Calculated properties

Crystal, Space group, Case, Method, Remark, Result, lab value
orthorhombic PtNiGeSi, Pmn21, ε_biax = +2.4% in the (100) plane, SCAN, "doubtful: the k-mesh, or the interpolation on it, may be too coarse", electronic DOS in a window of about ±0.2 eV centered on the Fermi energy 0.317 states/eV per atom, -
rock-salt InP, Fm-3m, -, GFN1-xTB (tight binding), -, average volume per atom 20.1 Å3/atom, InP (F-43m): volume 25.41 Å³/atom (diffraction)
hexagonal MgZn2O3, P63mc, -, PBE, -, relative energy taking the P3m1 atomic ordering with 17% unlike-species pairs as zero -2.176 meV atom⁻¹, -
Cu2ZnO4, I41/amd, -1.5% biaxial strain in the (100) plane, MACE-MPA-0+D3(BJ) (machine-learned potential), -, average volume per atom 11.0 Å3/atom, -
tetragonal Ga3As2Sb, I-4m2, -, PBEsol, "doubtful: the k-mesh, or the interpolation on it, may be too coarse", bulk modulus B_0 59 GPa, -
Zn2SO4, P2/c, "+1.5% biaxial strain in the (001) plane, other dimensions held", PBE+D3(BJ), -, reciprocal of the direction-averaged inverse hole effective mass 0.682 m₀; strain energy 2.032 meV atom⁻¹; mean in-plane normal stress in the tension-positive convention 1.896 GPa, -
Ge, -, -, LDA, without LO-TO splitting, highest optical phonon frequency at Γ 295 cm⁻¹, "highest zone-centre phonon 300.5 cm⁻¹ (diamond cubic, 300 K, micro-Raman spectroscopy)"
tetragonal H2Se, P42nm, -, rev-vdW-DF2, -, electron effective mass 0.28 m₀, -
monoclinic Si5GeN8, Pm, -, PBEsol, -, electron effective mass 0.47 m₀, -
rhombohedral Hf2Zr2GeO10, R-3m, -, MACE-MPA-0 (machine-learned potential), -, elastic modulus C44 165.2 GPa; Poisson's ratio from the Hill-averaged bulk and shear moduli 0.330; v_L (polycrystal) 6.657 km/s; transverse elastic wave velocity in the polycrystal 3.350 km/s; Debye characteristic temperature from elastic data 506.0 K, -
Sb4OSe4Te, Cm, -1.5% biaxial strain in the (100) plane, PBE+D3(BJ), -, strain energy 3.146 meV atom⁻¹; mean in-plane normal stress in the tension-positive convention -1.290 GPa, -
orthorhombic CdHg2Zn2Te5, Imm2, -, PBEsol, -, G_Hill 17.04 GPa; polycrystalline Young's modulus (Hill) 45.36 GPa; Poisson's ratio from the Hill-averaged bulk and shear moduli 0.331; v_L (polycrystal) 3.170 km/s; transverse elastic wave velocity in the polycrystal 1.593 km/s; Debye characteristic temperature from elastic data 168.0 K, -
orthorhombic Sc2GaAlN4, Imm2, uniaxial strain ∥ [010]: +1%, PBEsol, -, a 4.352 Å; unit cell dimension b 4.414 Å; c lattice constant 17.05 Å; D_calc 4.921 g/cm^3; avg. NN distance r_NN 2.077 Å; smallest first-neighbour distance of scandium 2.087 Å, -
rock-salt HfC, Fm-3m, +1.5% biaxial strain in the (110) plane, PBE, -, electronic DOS in a window of about ±0.2 eV centered on the Fermi energy 0.142 states/eV per atom; strain energy 8.537 meV atom⁻¹; mean in-plane normal stress in the tension-positive convention 7.596 GPa, -
cubic KNaSbNbO6, F-43m, ε_biax = +3% in the (110) plane, PBE, without LO-TO splitting, highest optical phonon frequency at Γ 793 cm⁻¹, -
tetragonal Be12Pt, I4/mmm, -, PET-OMat-S (machine-learned potential), -, ΔH_f -0.13 eV atom⁻¹, -
tetragonal SrCaGaTaO6, I-4, -, PBEsol, doubtful, electron effective mass 1.96 m₀, -
orthorhombic W2S3Te, Pmc21, uniaxial strain ∥ [100]: -1.2%, r2SCAN+rVV10, doubtful, electron effective mass 0.60 m₀, -
trigonal Co3V2Si4, P-3m1, -, revPBE, -, electronic DOS in a window of about ±0.2 eV centered on the Fermi energy 0.347 states/eV per atom, -
hexagonal Ge3Si, P63mc, -, PBE, -, a 4.013 Å; c lattice constant 13.16 Å; D_calc 4.451 g/cm^3; avg. NN distance r_NN 2.441 Å, -
trigonal ZrTaAlC, P-3m1, -, PET-OMat-S (machine-learned potential), without LO-TO splitting, highest optical phonon frequency at Γ 636 cm⁻¹, -
GeP2Te4, I-4m2, -, PBEsol, -, ΔH_f 0.16 eV atom⁻¹, -
GeSi5C6, P3m1, -, PBEsol, -, D_calc 3.722 g/cm^3; avg. NN distance r_NN 1.893 Å; a 3.105 Å; c lattice constant 15.24 Å; mean bond length between the Ge site and its 4 nearest neighbours 1.940 Å, -
vacancy-ordered double perovskite Rb2TiCl6, Fm-3m, -, PBE, -, ΔH_f -1.85 eV atom⁻¹, formation enthalpy -1767 kJ/mol
rhombohedral RuCo, R-3m, -, BLYP, not the ground state, magnetization M 0.51 μB/atom, -
cubic NbCo2, Fd-3m, -, PET-OMat-S (machine-learned potential), -, ΔH_f -0.15 eV atom⁻¹, formation enthalpy -13.7 kcal/mol (298 K)
W2MoO9, Cmmm, -0.8% biaxial strain in the (100) plane, LDA, doubtful: the gap is so narrow that the bands may be crossed or inverted, computed smallest direct gap 0.832 eV, -
cubic La3V4Ir4, I-43m, -, PBE, -, ΔH_f -0.37 eV atom⁻¹, -
tetragonal Ba2TiSnO6, P4/mmm, -, HSE06, -, computed bandgap energy 3.89 eV, -
MgCdZn2O4, Pm, -, PBEsol, -, computed bandgap energy 0.77 eV, -
HfTiO2S2, Cmmm, -, PBEsol, -, distance from O to its farthest first-shell neighbor 2.115 Å, -
rhombohedral PbSi4C5, R3m, ε_biax = -1.2% in the (0001) plane, PET-OMat-S (machine-learned potential), without LO-TO splitting, highest optical phonon frequency at Γ 908 cm⁻¹, -